DFT results

| formula | symmetry | system | experimental value | functional | volume [Å³/atom] |
|---|---|---|---|---|---|
| InSnBi | F-43m | - | - | DFT-LDA | 32 |
| Cd3Se2Te | P3m1 | (0001) plane strained biaxially by +1.5% | - | bond-order (force field) | 30 |
| RbSrCO3F | P-6m2 | (10-10) plane strained biaxially by +1% | unstrained RbSrCO3F (P-6m2): volume 16.65 Å³/atom (293 K, diffraction) | DFT-LDA | 16 |
| ordered Mg0.8Zn0.2Se | R3m | 3 GPa | - | BLYP | 26 |
| ZnInAsSe | R3m | -1% biaxial strain in the (0001) plane | - | MACE-MPA-0 (machine-learned potential) | 26 |
| In4Ga2P3As3 | P3m1 | 1 GPa | - | DFT (PBEsol) | 25 |
| TiAl3-type Pd3In | I4/mmm | - | - | r2SCAN+SOC | 16 |
| SnGe5Si2 | R3m | - | - | DFT (PBEsol) | 23 |